DFT results

Compound  Symmetry  Case  Functional  Result  experiment
Br₃Pb  C2/m, No. 12  shear strain of +1.12% between the [100] and [010] directions  rVV10  softest optical mode frequency at q = 0 (negative if unstable) 25.77 cm⁻¹  -
H₆PdRb₂  Fm-3m, No. 225  -  PET-OMat-S+D3(BJ) (machine-learned potential)  softest optical mode frequency at q = 0 (negative if unstable) 77.42 cm⁻¹  -
NiSe2  P-3m1  -1.2% biaxial strain in the (0001) plane  vdW-DF-cx  softest optical mode frequency at q = 0 (negative if unstable) 130.4 cm⁻¹  -
Se₅SnZn₄  I4/mmm, No. 139  constrained to the Cd₄SnSe₅ lattice  MACE-MPA-0 (machine-learned potential)  softest optical mode frequency at q = 0 (negative if unstable) -116.3 cm⁻¹  -
F₆HgInMo  P312, No. 149  -  PET-OMat-S (machine-learned potential)  softest optical mode frequency at q = 0 (negative if unstable) 13.57 cm⁻¹  -
HgTe  P4₂/mnm, No. 136  biaxial ε_∥ = +1%, (001) plane  optPBE-vdW  softest optical mode frequency at q = 0 (negative if unstable) -26.46 cm⁻¹  -
Ba₂O₆YZr  C2/m, No. 12  biaxial ε_∥ = -1.2%, (001) plane  PBEsol  softest optical mode frequency at q = 0 (negative if unstable) 68.75 cm⁻¹  -
YAg2Ga2  I4/mmm  -  HSE06  softest optical mode frequency at q = 0 (negative if unstable) 75.46 cm⁻¹  -
F₃Li₂Na  I4/mmm, No. 139  -  PET-MAD-S 1.6 (machine-learned potential)  softest optical mode frequency at q = 0 (negative if unstable) -39.14 cm⁻¹  -
LaZn2Ge2  P-3m1  -  PBEsol  softest optical mode frequency at q = 0 (negative if unstable) 55.40 cm⁻¹  -
Ge₂Nb  Fddd, No. 70  -  PBEsol  softest optical mode frequency at q = 0 (negative if unstable) 99.90 cm⁻¹; electron-phonon coupling parameter 0.573; 300 K electron mean free path 4.667 nm  Ge2Nb (P6422): electron–phonon coupling constant 0.51 (single crystal, by McMillan's formula, inverted McMillan equation)
Pd₅Rh  P4/mmm, No. 123  biaxial ε_∥ = -1%, (100) plane  r2SCAN  softest optical mode frequency at q = 0 (negative if unstable) 71.21 cm⁻¹  -
ordered AlP₀.₇₅As₀.₂₅  Pmm2, No. 25  -  GFN1-xTB (tight binding)  softest optical mode frequency at q = 0 (negative if unstable) 80.24 cm⁻¹  -
C₅CrSi₃Ti  P3m1, No. 156  biaxial ε_∥ = +0.5%, (0001) plane  CHGNet 0.3.0 (machine-learned potential)  softest optical mode frequency at q = 0 (negative if unstable) 14.35 cm⁻¹  -
AgSO4  I-4  -  PBEsol  softest optical mode frequency at q = 0 (negative if unstable) -36.26 cm⁻¹  -
ordered K₀.₂₅Rb₀.₇₅AgSe  I4mm, No. 107  shear strain of +5.4% between the [001] and [110] directions  PBEsol  softest optical mode frequency at q = 0 (negative if unstable) 30.40 cm⁻¹  -